When a neutral Pt-on-In antisite in Pt6AgIn [P4/mmm] (32-atom cell, from the pure elements) is calculated with PBEsol, the ΔEf is 1.3 eV.

We ran BLYP on the (10-10) surface plane of hexagonal Be3N2 (slab thickness = 7.4 Å) and found that its computed band gap Eg is 2.8 eV. In experiments on Be3N2 (Ia-3), the band gap is 3.8 eV (film, ellipsometry).

When Cl substituting for O (site 1 of 4) in SrSnO3 [C2221] (1 in 24) is calculated with r2SCAN+D3(BJ), the energy of substitution is 3.8 eV.

We ran PBEsol on CdAl4As2P2S [Pm] and found that its conduction-band effective mass is 0.32 m0.

We ran MACE-MPA-0 (machine-learned potential) on Al on the Co site in Mn2Fe5Co [I4/mmm] (on 1 of 4 sublattice sites) and found that its energy of substitution is -0.9 eV.

We ran HSE06 on Sn on the Si site in Fe4IrCoSi2 [P-4m2] (on 1 of 8 sublattice sites) and found that its DOS within ~0.4 eV of EF is 0.238 states/eV per atom, its spin polarization near EF is 18.84 %, its net magnetic moment of the simulation cell (spin only) is 48 μB and its maximum local spin moment is 3.190 μB.

When Ti3MnPt12 [P4/mmm] is calculated with PBEsol, the lattice parameter a is 3.895 Å and the lattice parameter c is 15.57 Å.

We ran optB86b-vdW on VSiSb [P4/nmm] and found that its DOS within ~0.4 eV of EF is 0.307 states/eV per atom.

When the (100) surface of Fe4Pt2Pd2Ni [C2/m] (10.7 Å film) is calculated with PBEsol, the workfunction is 4.6 eV.

We ran r2SCAN on a film, in (001) orientation, of RhNbO4 (roughly 13 angstroms thick, using the ordered phase's crystallographic axes, outermost oxygen atoms replaced by selenium) and found that its computed band gap Eg is 0.3 eV.

When Ag substituting for Mg (site 3 of 4) in Mg4Zn3O7 [R3m] (25% Ag) is calculated with r2SCAN, the computed largest eigenvalue gap in the neighborhood of the Fermi level is 1.248 eV and the computed energy gap between occupied and unoccupied states is 0.369 eV.

We ran HSE06 on GaAl4P2As3 [I-4m2] and found that its computed largest eigenvalue gap in the neighborhood of the Fermi level is 2.137 eV and its computed energy gap between occupied and unoccupied states is 2.137 eV.

We ran rVV10 on Hf2Zr2VSe10 [C2/m] and found that its net magnetization is 0.1 Bohr magnetons per atom.

We ran HISS on the (100) surface plane of Zn2CdTe3 [Cmc2_1] (slab thickness = 13.1 Å) and found that its EA is 3.3 eV.

When the (110) surface plane of PbHfO3 [C2/m] (slab thickness = 14.9 Å) is calculated with PBEsol, the surface energy is 0.6 J/m².

We ran r2SCAN on Li on the Ni site in wolframite-type NiMoO4 (with 12.5% lithium) (remark: not the ground state) and found that its net magnetic moment of the simulation cell (spin only) is 13.02 μB and its maximum local spin moment is 1.583 μB.

When W substituting for Mo in Mo3Al2C [P4132] (1 in 12) is calculated with rev-vdW-DF2, the DOS within ~0.4 eV of EF is 0.668 states/eV per atom.

We ran MS1 on W on the Si site in β-Y2Si2O7 (on 1 of 6 sublattice sites) (remark: doubtful: it includes the strain energy of another functional's geometry) and found that its energy of substitution is 5.8 eV.

We ran r2SCAN on Be2Zr [Cmmm] and found that its DOS within ~0.4 eV of EF is 0.630 states/eV per atom.

When the (100) surface of SnSe [I4/m] (11.4 Å film) is calculated with PET-OMat-S (machine-learned potential), the surface energy is 0.0 J/m².

When Co8Mn3AlGa4 [Pm-3m] is calculated with PBEsol+DMFT, the computed band gap Eg is 0.0 eV.

When Cd on the Au site in Y3Ru2Au [P4/mmm] (on 1 of 4 sublattice sites) is calculated with PET-OMAD-S (machine-learned potential), the energy of substitution is 0.9 eV.

When Al on the Se site in BiSeO3Cl [P2_12_12_1] (on 1 of 4 sublattice sites) is calculated with HSE06, the energy of substitution is -2.2 eV.

When Sn2PbGe2STe4 [P1] is calculated with r2SCAN, the heat of formation is -0.2 eV per atom.